[DFT-r2SCAN] hexagonal Zr5Hf3N8 [P-6m2, no. 187], under uniaxial strain of +1.5% in the [0001] direction: computed Eg = 0.00 eV
[DFT-r2SCAN] GeSb2Te4 (GST124), ultrathin sheet: computed Eg = 0.52 eV
[HSE03] Ga2Al3Sb4As [Imm2]: computed Eg = 1.06 eV
[GLLB-SC] HfZrO4 [Cmmm], -2% biaxial strain in the (001) plane: computed Eg = 6.99 eV
[DFT (LDA)] trigonal Zn2SSe [P3m1, no. 156], -2.4% (0001) biaxial strain: computed Eg = 1.33 eV
[DFT-HSE06] ZnAl2O4 spinel [Fd-3m], -2.4% uniaxial strain along [001]: computed Eg = 5.73 eV
[DFT-PBEsol] monoclinic ZnMg3S3Se [Pm, no. 6]: computed Eg = 2.54 eV
[revPBE] orthorhombic Ru4NbTa2Ti [Cmmm, no. 65], under an applied pressure of 4 GPa: computed Eg = 0.00 eV
[DFT-r2SCAN] orthorhombic ZnSiN2 [Pna21], +0.8% biaxial strain in the (010) plane: computed Eg = 3.83 eV
[LDA (VWN)] rhombohedral CdBr2 (cadmium(II) bromide) [R-3m, no. 166], using the CdCl2 cell parameters: computed Eg = 2.39 eV [experimental value: unstrained CdBr2 (R-3m): optical gap 4.96 eV (lowest exciton absorption band)]
[DFT-r2SCAN] Na3As-type sodium antimonide, under uniaxial strain of +1% in the [1-100] direction: computed Eg = 0.97 eV [experimental value: Na3Sb (hexagonal, Na3As type, P63/mmc): band gap 1.1 eV (n-type)]
[DFT-PBEsol] trigonal GaB2Al3Sb6 [P31m, no. 157]: computed Eg = 0.00 eV
[r²SCAN0] rhombohedral Pb2ZrTiO6 (PZT 50/50) [R3m, no. 160]: computed Eg = 5.22 eV
[GW (G₀W₀@PBE)] InGaO3 [R-3], at 16 GPa: computed Eg = 3.83 eV [experimental value: InGaO3 (β-Ga2O3 type, C2/m) at ambient pressure: band gap 3.3 eV (approximate)]
[PBE0@PBE] zinc-blende gallium(III) nitride [F-43m, no. 216]: computed Eg = 3.68 eV [experimental value: band gap 3.3 eV (cubic)]
[PW91] orthorhombic MoWC2 [Pmm2, no. 25]: computed Eg = 0.00 eV [experimental value: MoWC2 (hexagonal, P-6m2): band gap 0 eV (a metal, no gap)]
[PW91] AlN (aluminum nitride): computed Eg = 4.21 eV [experimental value: band gap 6.2 eV (adamantine, 300 K)]
[DFT-r2SCAN] hexagonal FeVGe [P-62m, no. 189]: computed Eg = 0.00 eV
[DFT-PBE] tetragonal NbZr2Hf2N5 [I4/mmm, no. 139], +2% (110) biaxial strain: computed Eg = 0.00 eV
[HSE06@PBE] tetragonal BeLiP [P4/nmm, no. 129], using the LiBeAs cell parameters: computed Eg = 1.86 eV
[PBEsol0] rhombohedral SnPbS2 [R-3m, no. 166], +0.5% (11-20) biaxial strain (remark: doubtful: the step to a band edge, which was taken from another method's bands, may not hold here): computed Eg = 0.00 eV [experimental value: unstrained SnPbS2 (Pnma): optical gap 1.05 eV]
[DFT-r2SCAN] ScGe2SbS5, ultrathin sheet: computed Eg = 0.98 eV
[HSE06@PBE] Ba2SrZr2Nb2O12 [R-3m]: computed Eg = 4.06 eV
[HSE03] rhombohedral SnPb4S4Te [R3m, no. 160], +4.5% uniaxial deformation along [010], cell otherwise fixed: computed Eg = 0.44 eV
[HSE06@PBE] cubic perovskite lead metastannate [Pm-3m, no. 221]: computed Eg = 2.70 eV [experimental value: PbSnO3 (Fd-3m): band gap 2.8 eV (powder, UV-vis diffuse reflectance)]
[revTPSS] monoclinic ZrCl4 (zirconium(IV) chloride) [P2/c, no. 13]: computed Eg = 3.72 eV
[LDA (VWN)] Ag7In3 [P3m1], +1.6% uniaxial strain along [0001], other dimensions held: computed Eg = 0.00 eV
[DFT (LDA)] hexagonal lanthana [P-3m1, no. 164]: computed Eg = 3.73 eV [experimental value: band gap 5.5 eV]
[HSE06@PBE] orthorhombic Zn2MgO3 [C222, no. 21]: computed Eg = 3.17 eV [experimental value: Zn2MgO3 (alloy, P63mc): band gap 3.99 eV (film, optical transmission)]
[BLYP] cubic Pt4NiCo3 [Im-3m, no. 229]: computed Eg = 0.00 eV
[PBE0] trigonal Al3P2As [P3m1, no. 156]: computed Eg = 2.77 eV
[PBE0@PBE] monoclinic Ge2SiN4 [P2_1/m, no. 11], +0.75% (001) biaxial strain: computed Eg = 5.05 eV